Simulation summary

Crystal & Symmetry & experimental value & Method & Remark & Result \\
\hline
GaZn$_{2}$AuPo$_{4}$ & I$\bar{4}$ & - & r2SCAN+rVV10 & - & volumetric mass density 8.00 g/cm³; atomization energy per atom 2.63 eV per atom; density of states at the Fermi level 0.007 per eV per atom \\
Co$_{2}$Sr$_{7}$O$_{10}$ & Immm & - & DFT-r2SCAN & - & volumetric mass density 5.14 g/cm³; decomposition energy ΔE$_{d}$ (compound minus competing phases) 36 meV atom⁻¹; atomization energy per atom 5.19 eV per atom \\
LaK$_{3}$F$_{6}$ & P2$_{1}$/c & - & DFT-PBE & - & calculated energy band gap 6.26 eV \\
Ti$_{2}$MgO$_{4}$ & I4$_{1}$/a & - & r2SCAN+U & - & formation enthalpy -3.13 eV per atom \\
ZrB & Pbam & ZrB (NaCl type, Fm-3m): density = 6.7 g/cm³ (X-ray) & DFT-PBE & - & volumetric mass density 6.20 g/cm³; decomposition energy ΔE$_{d}$ (compound minus competing phases) 45 meV atom⁻¹; atomization energy per atom 6.94 eV per atom; density of states at the Fermi level 0.54 per eV per atom \\
ZnOs$_{5}$B$_{4}$ & P3m1 & - & DFT-PBE & - & magnetization M 0.00 Bohr magnetons per atom \\
Ru$_{2}$VTi & Fm$\bar{3}$m & - & DFT-PBEsol & - & magnetization M 0.00 Bohr magnetons per atom \\
MgFeB4 & Pbam & - & DFT-r2SCAN & - & formation enthalpy -0.23 eV per atom \\
monoclinic double perovskite strontium yttrium niobate & - & - & DFT-r2SCAN & - & volumetric mass density 5.34 g/cm³; decomposition energy ΔE$_{d}$ (compound minus competing phases) -34 meV atom⁻¹; atomization energy per atom 6.51 eV per atom \\
ZnTl$_{2}$SiTe$_{4}$ & I$\bar{4}$2m & - & DFT-HSE06 & - & calculated energy band gap 0.88 eV \\
Fe$_{2}$CoGeO$_{6}$ & R3 & - & r2SCAN+U & - & volumetric mass density 5.63 g/cm³; decomposition energy ΔE$_{d}$ (compound minus competing phases) 20 meV atom⁻¹ \\
ZnGe$_{5}$As$_{2}$ & P$\bar{4}$m2 & - & r2SCAN+rVV10 & the crystal is unstable & −ΔE$_{rxn}$ for O$_{2}$ uptake 5.75 eV per molecule \\
MgCdS2 & Pna21 & - & r2SCAN+rVV10 & - & calculated energy band gap 2.79 eV \\
PdSeS & P2$_{1}$ & PdSeS (alloy, Pbca): band gap = 0.65 eV & DFT-HSE06 & - & calculated energy band gap 1.19 eV \\
ReLiO$_{2}$F$_{4}$ & C222$_{1}$ & - & DFT-r2SCAN & - & magnetization M 0.00 Bohr magnetons per atom \\
NbLa$_{2}$KO$_{6}$ & C2/m & - & DFT-HSE06 & - & formation enthalpy -3.13 eV per atom \\